LiGeTaO5 (C2/c): theory against experiment

Volume
- calculated, DFT-HSE06: 12.55 Å³/atom
- calculated, MACE-MPA-0 (machine-learned potential): 12.63 Å³/atom
- calculated, DFT-r2SCAN: 12.54 Å³/atom
- calculated, DFT-PBE: 12.81 Å³/atom
- calculated, SevenNet-l3i5 (machine-learned potential): 13 Å³/atom
- calculated, PET-OMat-S (machine-learned potential): 12.95 Å³/atom
- calculated, DFT-PBEsol: 12.6 Å³/atom
- experiment: 12.59 Å³/atom (diffraction)
- experiment: 12.53 Å³/atom (293 K, diffraction)